PBEsol run on tetragonal hafnium(IV) oxide(100) slab, 5.3 Å film finished: calculated bandgap energy = 2.56 eV; vs expt.: bulk HfO2 (phase not stated): band gap 5.9 eV
PBE run on HfNbC2 (space group R-3m), (10-10) surface, 5.5 Å film finished: DOS near E_F (about ±0.2 eV) = 0.566 states/eV per atom
PBEsol run on lanthanum yttriate(11-20) slab (space group P3m1, No. 156), 3.8 Å film finished: E_surf = 1.03 J/m²
PBEsol run on B2 RuAl (space group Pm-3m) finished: DOS near E_F (about ±0.2 eV) = 0.803 states/eV per atom, average v_F = 5.517 10⁵ m/s
rVV10 run on WSeTe (space group P63mc, No. 186) finished: cell parameter a = 3.472 Å, unit-cell parameter c = 13.69 Å
r²SCAN run on SrCo2As2 (space group I4/mmm, No. 139) finished: magnetization M = 0.24 μB per atom
PBE run on ordered Ta0.6Nb0.4(001) slab (space group C2/m, No. 12), 15.4 Å film finished: DOS near E_F (about ±0.2 eV) = 1.141 states/eV per atom
HSE06@PBE run on fluorite cadmium difluoride(111) slab (space group Fm-3m, No. 225), 19.0 Å film finished: calculated bandgap energy = 5.02 eV; vs expt.: bulk CdF2 (Fm-3m): band gap 8.0 eV (approximate value)
r²SCAN run on InSnPBr (space group R3m, No. 160), V(Sn) (q = 0) defect, 28-atom cell finished: DOS near E_F (about ±0.4 eV) = 0.332 states/eV per atom
PBE run on HfSnS4(110) slab (space group Imma, No. 74), 5.2 Å film finished: E_surf = 0.33 J/m²
PBE run on CuGaAl, slab model of the (110) surface, about 8 Å thick, with Si for the outermost Al finished: work function φ = 4.65 eV
PBE run on paradamite (HZn2AsO5) (remark: doubtful: it includes the strain energy of another functional's geometry) finished: formation energy per atom = -1.31 eV per atom; vs expt.: HZn2AsO5 (Pnnm): formation enthalpy -1402 kJ/mol (powder, 298.15 K, acid-solution calorimetry in 5 N HCl)
PBEsol run on B4N3P (space group Cm), (010) surface, 4.1 Å film finished: ionization energy = 6.15 eV
AM05 run on ScZnAlO4 (space group R3m, No. 160), Cu(Zn) defect, under -3% of biaxial strain in the (0001) plane (on the ordered crystal's own axes), 1 in 4 finished: net spin magnetisation per cell = 1 Bohr magnetons, maximum atom-resolved spin moment = 0.553 Bohr magnetons
HSE06@PBE run on B3 magnesium monoxide finished: calculated bandgap energy = 5.41 eV; vs expt.: MgO (NaCl type, Fm-3m): band gap 8.0 eV
PBEsol run on monoclinic cobalt monogermanide(110) slab (space group C2/m, No. 12), 10.6 Å film finished: DOS near E_F (about ±0.2 eV) = 0.784 states/eV per atom
PBE run on Si2CGe (space group P3m1), Al substituting for Si (4-fold site), 1 in 18 (remark: doubtful) finished: DOS near E_F (about ±0.4 eV) = 0.249 states/eV per atom
PBEsol run on Hf2N2O (space group C2/m), (100) surface, 17.8 Å film finished: average distance from each atom to its closest neighbor = 2.091 Å, film thickness t from the outermost nuclear positions = 16.34 Å, shortest nearest-neighbor distance = 1.967 Å
PBEsol run on ordered Ba0.5Sr0.5F2(11-20) slab (space group R-3m, No. 166), 8.6 Å film finished: calculated bandgap energy = 5.55 eV
PBE+D3(BJ) run on InGa2PSb2 (space group P3m1, No. 156) finished: DOS near E_F (about ±0.2 eV) = 0.100 states/eV per atom
PBE run on TiSnO4(100) slab (space group I-4m2, No. 119), 7.7 Å film finished: calculated bandgap energy = 2.65 eV
vdW-DF-cx run on Nb4C3Si MAX phase (remark: doubtful) finished: DOS near E_F (about ±0.4 eV) = 0.403 states/eV per atom
PET-OMat-S (machine-learned potential) run on InGa2Al3As5P (space group Cm) finished: bulk modulus K = 63 GPa
GFN1-xTB (tight binding) run on SiGe5C6 (space group P31m, No. 157) finished: m_h* (harmonic average over directions) = 0.686 m0, Hill-averaged shear modulus G_H = 113.6 GPa, polycrystalline Young's modulus (Hill) = 278.1 GPa, largest normal-mode wavenumber at the simulation cell's Brillouin-zone center = 715.8 cm-1, mixing energy relative to SiC and GeC in the P63mc structure = -43.52 meV/atom, ν (Hill average) = 0.224